Simulation summary

Task: estimate the AM05 result for Na incorporated on the Zr sublattice (Na_{Zr}) in ZrV2 in I4_1/amd ((001)-oriented, in-plane biaxial strain of +2.4%, 1 of 8 sites doped).
Answer: density of states within about 0.4 eV of the Fermi energy 1.534 states/eV per atom

Task: estimate the PBEsol result for an isolated sheet of SnGeH (bromine replacing the outermost hydrogen) (remark: doubtful: the k-points may have missed a band edge, or a crossing of bands).
Answer: ionization potential 5.87 eV

Q: What does GFN1-xTB (tight binding) give for SiC3 in P-4m2 (remark: doubtful: the cell and its end members may not have kept one structure)?
A: The alloy formation energy referenced to the Fd-3m phases of silicon and carbon is 585.3 meV atom⁻¹.

Task: estimate the PBE0@PBE result for a (0 1 0) slab of PbCd4S5 in C2/m (7.8 Å slab).
Answer: calculated minimum vertical band gap 2.617 eV

Task: estimate the PBEsol result for a (0 1 0) slab of PtPdSi2 in Pmc2_1 (12.0 Å slab).
Answer: nearest-neighbor distance averaged over all atoms 2.397 Å, film thickness measured between the outermost atomic centers 10.75 Å and shortest interatomic distance d_min 2.360 Å

Task: estimate the r²SCAN result for Cd4Se3S in P-43m.
Answer: mean atomic volume 28.0 Å³/atom

Q: What does LDA give for an isolated sheet of Sn2SSe in Pmc2_1 (1L)?
A: The average electron effective mass is 0.13 m_e.

Q: What does PBE+D3 give for neutral antisite In on the P sublattice (InP) (site 2 of 4) in In3P2As in P3m1 (supercell of 36 atoms)?
A: The calculated E_LUMO − E_HOMO is 0.000 eV.

Task: estimate the MACE-MPA-0+D3(BJ) (machine-learned potential) result for YScGeSiO7 in P1.
Answer: polycrystalline shear wave velocity 3.599 km/s and Debye temperature ΘD from the average sound velocity 513.5 K

Task: estimate the PET-MAD-S 1.6 (machine-learned potential) result for In8Al2P6SbAs3 in Pm.
Answer: formation energy from the elements -0.38 eV per atom

Task: estimate the PBEsol+D3(BJ) result for periclase (MgO).
Answer: mean atomic volume 9.2 Å³/atom
As measured, it has a volume of 9.35 Å³/atom (300 K, diffraction).

Task: estimate the PBE result for the (010) surface of Pb2SnS3 in P21/m (6.3 Å film).
Answer: electron affinity χ 3.81 eV